Simulation summary

Calculations on ZrPtSi (F$\bar{4}$3m) with GGA-PBEsol yield a volume of 18.7 A^3/atom. In the lab, ZrPtSi (Pnma) shows a volume of 16.17 Å³/atom (295 K, diffraction).

Calculations on HfZr$_{2}$O$_{6}$ (Immm) with GGA-PBE yield a volume of 11.1 A^3/atom.

With PET-OMat-S+D3(BJ) (machine-learned potential), we obtain for ScHS$_{2}$ (Cmc2$_{1}$) ((010) in-plane biaxial strain of +1%) a volume of 19.1 A^3/atom.

With GGA-PBE, we obtain for Ge3Si3N8 (Cc) (+0.75% biaxial strain in the (001) plane) a volume of 11.8 A^3/atom.

With GGA-PBE, we obtain for TiGeSi (Fdd2) ((001) in-plane biaxial strain of +1.6%) a volume of 15.7 A^3/atom.

Calculations on SnGe$_{3}$S$_{4}$ (C2/m) with PET-OMAD-S (machine-learned potential) yield a volume of 20.2 A^3/atom.

Calculations on Cu$_{4}$BiAs (P4mm) with GGA-PBEsol yield a volume of 15.5 A^3/atom.

With GGA-PBE, we obtain for Cd$_{2}$Zn$_{3}$Se$_{4}$Te (Imm2) ((001) in-plane biaxial strain of +3%) a volume of 27.7 A^3/atom.

Calculations on LaMnFeGe$_{2}$ (I$\bar{4}$m2) (uniaxial strain ∥ [110]: +1.5%) with MACE-MPA-0 (machine-learned potential) yield a volume of 18.3 A^3/atom.

Calculations on Mo2C (Pbcn) with PET-MAD-S 1.6 (machine-learned potential) yield a volume of 12.4 A^3/atom.

Calculations on Ge3Si (P3m1) (-1.2% biaxial strain in the (0001) plane) with Tersoff (force field) yield a volume of 21.5 A^3/atom.

With PET-OMAD-S (machine-learned potential), we obtain for Mg8S7Se (P3m1) a volume of 23.0 A^3/atom.